trirutile-type nickel tantalate
functional: PBEsol
remark: of the electrons alone, at long wavelengths
refr. index: 2.66
refractive index anisotropy (Δn): 0.0300

sodium ditungstate in Cmce
functional: PBE+U
remark: of the electrons alone, at long wavelengths
refr. index: 1.77
refractive index anisotropy (Δn): 0.189

strontium nitrate in Pa-3
functional: B3LYP
remark: of the electrons alone, at long wavelengths
refr. index: 1.53
refractive index anisotropy (Δn): 0.000
experimental value: refractive index = 1.5878 (cubic, at 589 nm)

MgTe2O5 in Pbcn
functional: r²SCAN0
remark: of the electrons alone, at long wavelengths
refr. index: 1.93
refractive index anisotropy (Δn): 0.101

magnesium silicide in Fm-3m, r2SCAN-optimized structure
functional: r²SCAN with independent particles and HSE06's gap, at 589 nm
refr. index: 4.72
refractive index anisotropy (Δn): 0.000
experimental value: refractive index = 4 (at 550 nm, approximate value)

rock-salt silver chloride
functional: r²SCAN+D3
remark: of the electrons alone, at long wavelengths
refr. index: 2.14
refractive index anisotropy (Δn): 0.000
experimental value: refractive index = 2.07 (printed as n_e)

sphalerite-type cadmium telluride
functional: PBE+D3
remark: of the electrons alone, at long wavelengths
refr. index: 2.96
refractive index anisotropy (Δn): 0.000
experimental value: refractive index = 2.74 (single crystal, average index)

8H hexagonal perovskite LiBa4Ta3O12
functional: B3LYP
remark: of the electrons alone, at long wavelengths
refr. index: 2.02
refractive index anisotropy (Δn): 0.0625

Li2TiGeO5 in P4/nmm, on the r2SCAN+rVV10 structure
functional: r²SCAN
remark: of the electrons alone, at long wavelengths
refr. index: 1.88
refractive index anisotropy (Δn): 0.0767

magnesium oxide in Fm-3m
functional: LDA
remark: of the electrons alone, at long wavelengths
refr. index: 1.78
refractive index anisotropy (Δn): 0.000
experimental value: refractive index = 1.735 (periclase, at 589 nm)

zinc-blende gallium phosphide
functional: PBE
remark: of the electrons alone, at long wavelengths
refr. index: 3.26
refractive index anisotropy (Δn): 0.000
experimental value: refractive index = 3.31 (typical value)

langasite-type STGS
functional: HSE06+D3
remark: of the electrons alone, at long wavelengths
refr. index: 1.77
refractive index anisotropy (Δn): 0.0517

zircon (ZrSiO4)
functional: B3LYP
remark: of the electrons alone, at long wavelengths
refr. index: 1.92
refractive index anisotropy (Δn): 0.0565
experimental value: refractive index = 1.923 (zircon, white light), size of the birefringence = 0.06 (zircon, at 589 nm, uniaxial positive)

chalcopyrite cadmium silicon arsenide in I-42d
functional: PBE+D3
remark: of the electrons alone, at long wavelengths
refr. index: 3.66
refractive index anisotropy (Δn): 0.00862

bixbyite In2O3 in Ia-3, on the r2SCAN structure
functional: r²SCAN with independent particles and HSE06's gap, at long wavelengths
refr. index: 1.99
refractive index anisotropy (Δn): 0.000
experimental value: refractive index = 2.1

zinc-blende GaAs in F-43m, on the r2SCAN structure
functional: HSE06
remark: on the structure from r²SCAN, of the electrons alone, at long wavelengths
refr. index: 3.29
refractive index anisotropy (Δn): 0.000
experimental value: refractive index = 3.6 (zincblende, single crystal, n0)

NaI in Fm-3m
functional: B3LYP
remark: of the electrons alone, at long wavelengths
refr. index: 1.74
refractive index anisotropy (Δn): 0.000
experimental value: refractive index = 1.775 (NaCl type, at 589 nm, 291 K)

α-lithium iodate, r2SCAN-optimized structure
functional: HSE06
remark: on the structure from r²SCAN, of the electrons alone, at long wavelengths
refr. index: 1.81
refractive index anisotropy (Δn): 0.134
experimental value: refractive index = 1.883 (hexagonal, at 633 nm), size of the birefringence = 0.15 (α, single crystal, approximate, no - ne)

orthorhombic copper germanate
functional: B3LYP
remark: of the electrons alone, at long wavelengths
refr. index: 1.78
refractive index anisotropy (Δn): 0.269

CsCl-type cesium iodide, geometry optimized at the r²SCAN+rVV10 level
functional: PBEsol
remark: on the structure from r²SCAN+rVV10, of the electrons alone, at long wavelengths
refr. index: 1.86
refractive index anisotropy (Δn): 0.000
experimental value: refractive index = 1.74 (mid-IR optics)

Ag2Mo2O7 in P-1
functional: PBE+D3
remark: of the electrons alone, at long wavelengths
refr. index: 2.47
refractive index anisotropy (Δn): 0.304

trirutile magnesium tantalate
functional: PBEsol
remark: of the electrons alone, at long wavelengths
refr. index: 2.27
refractive index anisotropy (Δn): 0.100
experimental value: refractive index = 2.07 (in the basal plane, direct focusing in a polarizing microscope)

α-bismuth tantalate
functional: HSE06
remark: of the electrons alone, at long wavelengths
refr. index: 2.22
refractive index anisotropy (Δn): 0.0487

CaFeSi2O6 in C2/c
functional: HSE06+D3
remark: of the electrons alone, at long wavelengths
refr. index: 1.74
refractive index anisotropy (Δn): 0.0294
experimental value: refractive index = 1.7265 (hedenbergite, at 589 nm), size of the birefringence = 0.027 (hedenbergite, at 589 nm)